Calculations on BeCd7S6Se2 (space group P3m1, #156) (biaxial ε_∥ = +1%, (11-20) plane) with PBEsol yield a mean electron effective mass of 0.12 electron masses.

With MS2, we obtain for PdTi (space group Pm-3m) (at 16 GPa) a volume of 14.4 Å³ per atom. Experiment gives PdTi (Pm-3m) at ambient pressure a volume of 16.08 Å³/atom (diffraction).

With PBEsol, we obtain for Cu3GeP6Si2 (space group C2, #5) a volume of 17.6 Å³ per atom.

Calculations on SrAuIn (space group Pnma) (+1.5% biaxial strain in the (001) plane) with PET-OMat-S (machine-learned potential) yield an energy relative to the unstrained cell of 1.636 meV/atom and a mean in-plane stress, positive in tension of 0.558 GPa.

With r2SCAN, we obtain for Ga2U (space group P6/mmm, #191) (remark: doubtful: the cell's symmetry or starting geometry may have kept it from a lower structure) a lowest optical phonon at the zone centre (negative if imaginary) of 118.2 cm⁻¹.

Calculations on Ga2Mo3Ru3 (space group R3m, #160) ((0001) biaxial strain, ε_∥ = +3%, ε_⊥ = 0) with HSE06 yield a calculated band gap of 0.00 eV.

With Stillinger-Weber (force field), we obtain for Cd5Te7Zn2 (space group R3m, #160) a bulk modulus of 46 GPa.

With r²SCAN+D3(BJ), we obtain for C3H5AuClN (space group P21/m, #11) a volume of 12.0 Å³ per atom.

Calculations on C2H6Te6 (space group P21/c) with rVV10 yield a formation energy of 0.45 eV per atom.

With SG4, we obtain for Al7P4Sb3 (space group R3, #146) (biaxial ε_∥ = -3%, (11-20) plane) a hole mass (harmonic mean over directions) of 0.345 m_e.

With PBEsol, we obtain for rock-salt YTe (space group Fm-3m) a volume of 28.1 Å³ per atom. Measurements on it find a volume of 28.30 Å³/atom (diffraction).

With r2SCAN, we obtain for O6SnSr2Ti (space group Fm-3m, #225) a formation energy of -2.99 eV per atom.